Simulation summary

Compound, Space group, Case, Theory, Remark, Result, lab value
Hf2AlB6, -, "(10-10) film, about 9 Å thick ({11-20} on the underlying hexagonal axes), with Nb for the outermost Hf", PBEsol, -, mean NN distance 1.958 Å; separation of the outermost nuclei along the surface normal 7.635 Å; nearest-neighbour separation between a substitutional atom and the host film 2.397 Å, -
Ra4Mg4Sb3PH4, P3m1, -, r2SCAN, -, average electron effective mass 0.40 m_e, -
WMoO6, Pm, "sheet, 2 layers", HSE06@PBE, -, computed minimum direct energy gap 3.374 eV, -
ordered AlP0.5As0.5, R-3m, "point defect Sb_As, 12.5% Sb-doped", optB88-vdW, -, average DOS within approximately ±0.4 eV of the Fermi level 0.326 states/eV per atom, -
SrLaCo (100), Cmcm, 7.8 Å thick layer, r2SCAN, -, total magnetic moment per atom 0.3 μB/atom, -
Zr3Ni4Ge2Si2, Immm, -, PET-OMat-S (machine-learned potential), -, V/N 15 A^3/atom, -
TiPdNiAl, F-43m, "point defect Ti_Ni^0, cell size N_atoms = 32", LDA, -, average DOS within approximately ±0.4 eV of the Fermi level 0.844 states/eV per atom; net μ_spin per cell 0.003 μB; max. atomic spin moment ms 0.002 μB, -
Ta4FeZn, P4/mcc, "point defect Fe_Zn^0, 24-atom supercell, referenced to the pure elements", HSE06, doubtful: it includes the strain energy of another functional's geometry, energy of formation 1.4 eV, -
H2HgNCl, Pmma, -, LDA, -, V/N 14 A^3/atom, -
CaTlI3, P21/m, "sheet, 2 layers", HSE06, -, electron affinity χ 2.4 eV, -
NaInTiF6, P312, "point defect V_F^0, cell size N_atoms = 27", PBEsol, -, net μ_spin per cell 1 μB; max. atomic spin moment ms 0.401 μB, -
yttrium disilicate, P21/m, "point defect Br_O (site 3 of 5), 1 in every 28 substituted", r²SCAN+rVV10, -, net μ_spin per cell 1 μB; max. atomic spin moment ms 0.052 μB, -
RhCo3Pt (11-20), R3m, 5.2 Å thick layer, PBEsol, -, total magnetic moment per atom 1.3 μB/atom, -
Ga3NPAs (100), Imm2, 3.7 Å thick layer, r2SCAN, -, computed minimum direct energy gap 0.831 eV, -
A15 Ta3Sn, -, -, BEEF-vdW, -, average DOS within approximately ±0.4 eV of the Fermi level 0.995 states/eV per atom, -
ordered SnSe0.625S0.375, P1, -, r²SCAN+rVV10, -, mean interatomic distance between selenium and its 3 nearest neighbouring atoms 2.772 Å, -
SnZnTe2, P63mc, "freestanding sheet, 1 ML", r²SCAN+D3(BJ), doubtful, VBM depth below vacuum 5.9 eV, -
NbVMo2B4 (010), Amm2, 6.3 Å thick layer, r2SCAN, -, mean NN distance 2.006 Å; film thickness (nucleus to nucleus) 4.746 Å; shortest interatomic contact 1.722 Å, -
Pd4Au3Sn (100), I4/mmm, 10.4 Å thick layer, r2SCAN, -, average DOS within approximately ±0.2 eV of the Fermi level 0.302 states/eV per atom, -
SrMgPt2Si2, P-3m1, "point defect V_Si^0, 54-atom supercell, referenced to the pure elements", OFR2, doubtful: it includes the strain energy of another functional's geometry, energy of formation 1.5 eV, -
NaBa2RuO6, -, "(110) film, about 12 Å thick, with C for the outermost O", HSE06, -, VBM depth below vacuum 6.0 eV, -
Y10In3Te3, P-62m, "point defect In_Te^0, 32-atom supercell, referenced to the pure elements", LDA, doubtful: it includes the strain energy of another functional's geometry, energy of formation 1.5 eV, -
FePd3, P63/mmc, -, r2SCAN, -, average DOS within approximately ±0.4 eV of the Fermi level 0.650 states/eV per atom; electron spin polarization in an energy window around EF -39.95 %; max. atomic spin moment ms 3.568 μB, "FePd3 (ordered AuCu3 type, Pm-3m): ordered moment 2.73 μB (for Fe)"
dihafnium nitride (10-10), P-3m1, 8.3 Å thick layer, r²SCAN+SOC, doubtful: it includes the strain energy of another functional's geometry, surface energy 2.8 J m-2, -